compound; symmetry; case; functional; remark; result; measured
ordered TaSi0.75Ge0.25; Cmmm, #65; -; PBE; doubtful: it includes the strain energy of another functional's geometry; ΔHf -0.16 eV/atom; -
Janus SnSSe; -; +1% biaxial strain in the (0001) plane; LDA; -; directional harmonic mean hole mass ⟨1/mh*⟩⁻¹ 0.565 m₀; -
CdI2-type hafnium(IV) sulfide; -; -; optB88-vdW; -; mean atomic volume 22.3 Å^3/atom; -
cubic caesium lead bromide; Pm-3m, #221; -1.6% uniaxial strain along [111]; PBEsol; -; "a-axis length 5.874 Å; mass density 4.753 g/cm³; average distance from each atom to its closest neighbor 3.174 Å; shortest Pb–neighbor distance in the first coordination shell 2.937 Å; longest Pb bond length in the first coordination shell 2.937 Å; average transverse strain 0.663 %"; "unstrained CsPbBr3 (orthorhombic, Pnma): density = 4.86 g/cm³; unstrained CsPbBr3 (perovskite, Pm-3m): a = 5.874 Å (high-temperature form)"
α-LiH2N; I-4, #82; -4.5% biaxial strain in the (110) plane; PBEsol; -; total (electronic + ionic) dielectric constant 6.6; -
α-quartz germanium(IV) oxide; -; -; PBEsol; -; mean atomic volume 13.6 Å^3/atom; volume = 13.54 Å³/atom (298 K, diffraction)
Sr2PbMgNb2O9; P-3m1; at 10 GPa; PET-OMat-S (machine-learned potential); -; mean atomic volume 12.6 Å^3/atom; -
GeSi2N4; Pm, #6; +3% biaxial strain in the (001) plane; PBEsol; -; mean atomic volume 11.5 Å^3/atom; -
V3ZnCu2O8; C2/m, #12; -; PBE+U; -; magnetization M 0.07 μB per atom; -
Sn5HfCr4O15; Cm; -; PBE+U; -; magnetization M 0.41 μB per atom; -
ordered ZnSe0.4Te0.6; R3m, #160; -1.2% biaxial strain in the (0001) plane; MACE-MPA-0 (machine-learned potential); -; "strain energy 2.477 meV per atom; mean in-plane stress σ∥ (positive = tensile) -1.224 GPa"; -
ordered Ge0.5Sn0.5SSe; -; sheet, +1.2% uniaxial strain along a shortest lattice vector; r2SCAN; -; electron affinity 5.62 eV; -
ordered In0.5Al0.5N; P3m1, #156; -3% uniaxial strain along [0001]; PBEsol; -; "directional harmonic mean hole mass ⟨1/mh*⟩⁻¹ 0.488 m₀; strain energy 8.827 meV per atom; uniaxial stress (+ tensile, − compressive) -6.998 GPa"; -
WTiN2; R-3m, #166; on the lattice of TiNbN2; PBEsol; -; theoretical VBM–CBM gap 0.00 eV; -
WHfO5; Pm, #6; +2% biaxial strain in the (001) plane, other dimensions held; PBEsol; -; "strain energy 12.17 meV per atom; mean in-plane stress σ∥ (positive = tensile) 7.288 GPa"; -
galena (lead monosulfide); Fm-3m, #225; -; PBE0; -; theoretical smallest valence-to-conduction band gap at the same k-point 1.446 eV; smallest direct gap = 0.41 eV (rocksalt, 300 K, direct)
lithium orthoarsenate; Pmn21, #31; +1.2% uniaxial strain along [001]; PBEsol; -; mean atomic volume 10.6 Å^3/atom; -
Ir2CoNi5Si8; Pm; +3% biaxial strain in the (001) plane; PBE; -; "a-axis length 5.418 Å; length of lattice vector b 3.439 Å; cell parameter along the c axis 11.35 Å; mass density 7.548 g/cm³; average distance from each atom to its closest neighbor 2.322 Å; shortest Si–neighbor distance in the first coordination shell 2.281 Å"; -
Ca2Si2AsP2Br3; Cm, #8; -; r2SCAN; -; theoretical VBM–CBM gap 0.19 eV; -
stannite Cu2ZnGeSe4; I-42m; -; PBE; doubtful: it includes the strain energy of another functional's geometry; ΔHf -0.35 eV/atom; -
CsCl-type RuNb; -; -; PBE; -; "density of electronic states g(E) within roughly 0.2 eV on either side of the Fermi level 1.625 states/eV per atom; Fermi velocity averaged over the Fermi surface 3.035 10⁵ m/s"; -
AgSbOTe; P3m1; on the lattice of AgSbOSe; PBEsol; -; density of electronic states g(E) within roughly 0.4 eV on either side of the Fermi level 0.380 states/eV per atom; -
ZnPdFe2; Pmm2, #25; -; PBE; -; largest on-site spin moment 2.610 μB; -
ordered Ba0.5Ca0.5FCl; R-3m, #166; -; PBEsol; doubtful: it includes the strain energy of another functional's geometry; ΔHf -2.93 eV/atom; -